Computed values

PBE0@PBE predicts that a (010)-oriented surface of monoclinic In$_{3}$AlGaAs$_{5}$ (space group Cm) (4.2 Å film) has a theoretical minimum direct energy gap of 2.893 eV.

PBE0@PBE gives a (0001)-oriented surface of α-quartz SiO$_{2}$ (space group P3$_{2}$21) (7.3 Å film) a theoretical minimum direct energy gap of 6.352 eV. Experiment gives bulk SiO2 (P42/mnm) an optical gap of 8.75 eV (single crystal, 290 K, optical absorption threshold).

optB88-vdW gives a (010)-oriented surface of monoclinic Si$_{2}$GeC (space group Cm) (3.4 Å film) a theoretical minimum direct energy gap of 0.991 eV.

DFT-r2SCAN predicts that the (010) surface of Sn2SiGe3 (space group Cm) (8.5 Å film, hydrogen-capped) has a theoretical minimum direct energy gap of 1.465 eV.

PBE0@PBE gives a (11$\bar{2}$0)-oriented surface of rhombohedral C$_{3}$Si (space group R3m) (5.7 Å film) a theoretical minimum direct energy gap of 1.917 eV.

r²SCAN+D3(BJ) gives a sheet of In4Se3S (space group C2/m) (1 layer) a theoretical minimum direct energy gap of 2.156 eV.

DFT-PBEsol gives a (111)-oriented surface of vacancy-ordered double perovskite Cs$_{2}$TeCl$_{6}$ (18.7 Å film) a theoretical minimum direct energy gap of 2.826 eV.

DFT-HSE06 predicts that tetragonal CaC$_{2}$ (space group I4/mmm) has a theoretical minimum direct energy gap of 3.769 eV.